First-principles data

According to DFT-HSE06, intermetallic Mn3Pt (space group R-3m, no. 166) has a calculated E_gap of 0.00 eV. Measurements on Mn3Pt (cubic L1_2, Pm-3m) find a band gap of 0 eV (metallic, no gap).
At the WC level, Pb4Se3Te (space group Cmmm) shows a calculated E_gap of 0.16 eV.
According to DFT-HSE06, Na4ZnAsP (space group R3m, no. 160) has a calculated E_gap of 1.34 eV.
At the LDA+U level, the titanium tantalum carbide Ti3TaC (space group Pm-3m, no. 221) shows a calculated E_gap of 0.00 eV.
At the AM05 level, Na2TlNbO4 (space group I-42m) (-3% biaxial strain in the (001) plane) shows a calculated E_gap of 3.28 eV.
According to DFT-r2SCAN, CdMg5S4Te2 (space group P3m1) has a calculated E_gap of 1.60 eV.
At the rev-vdW-DF2 level, 1T-niobium diselenide shows a calculated E_gap of 0.00 eV. As measured, NbSe2 (P63/mmc) has a band gap of 0 eV (a metal, no gap).
According to HSE12, the tin scandium selenide SnSc2Se4 (space group R-3m, no. 166) has a calculated E_gap of 1.43 eV.
At the DFT-r2SCAN level, the scandium silver silicide ScAg2Si2 (space group I4/mmm, no. 139) (at the lattice parameters of EuAg2Si2) shows a calculated E_gap of 0.00 eV.
At the DFT-PBEsol level, the indium aluminum nitride InAl2N3 (space group Imm2, no. 44) ((010) in-plane biaxial strain of +1%, no out-of-plane cell relaxation) shows a calculated E_gap of 1.65 eV.
At the DFT (LDA) level, BiSb3Nb4O16 (space group P1, no. 1) shows a calculated E_gap of 2.35 eV.
According to DFT-HSE06, the scandium gallium nitride Sc3GaN4 (space group Pmmm, no. 47) ((010) in-plane biaxial strain of +2.4%, no out-of-plane cell relaxation) has a calculated E_gap of 1.62 eV.
According to rSCAN, the copper indium aluminum selenide Cu2InAlSe4 (space group I-4, no. 82) ((001) in-plane biaxial strain of +1.5%, no out-of-plane cell relaxation) has a calculated E_gap of 0.56 eV.
According to DFT (LDA), the strontium titanium fluoride SrTiF5 (space group C2/c, no. 15) (under 6 GPa) has a calculated E_gap of 0.00 eV.
At the DFT-HSE06 level, Y3Zn2In (space group P4/mmm) shows a calculated E_gap of 0.00 eV.
According to DFT-HSE06, the gallium aluminum nitride GaAlN2 (space group Pmmn, no. 59) (-1% biaxial strain parallel to (100)) has a calculated E_gap of 3.68 eV.
According to DFT-HSE06, the lithium yttrium aluminum oxide Li2YAlO4 (space group I-42m, no. 121) has a calculated E_gap of 6.91 eV.
At the optB88-vdW level, In3BN2SbP (space group Cm, no. 8) shows a calculated E_gap of 0.00 eV.
According to r²SCANh+SOC, the lithium indium fluoride LiIn4F5 (space group I4/m, no. 87) has a calculated E_gap of 1.37 eV.
At the DFT-HSE06 level, ZrZn6 (space group Fm-3m) shows a calculated E_gap of 0.00 eV.
According to DFT-HSE06, LiNbO3-type magnesium metastannate has a calculated E_gap of 4.14 eV. When MgSnO3 (phase not stated) is measured, the optical gap is 3.38 eV (film, direct allowed, spray-deposited from 1:1 Mg:Sn solution, annealed at 500 C, Tauc plot).
According to DFT-r2SCAN, the strontium tin selenide Sr4SnSe5 (space group R-3m, no. 166) has a calculated E_gap of 1.84 eV.
At the evGW@r²SCAN level, KRbLaYS4 (space group P2/m, no. 10) shows a calculated E_gap of 4.37 eV.
According to r²SCAN+D3(BJ), the strontium silver arsenide Sr4AgAs (space group P2/m, no. 10) has a calculated E_gap of 0.00 eV.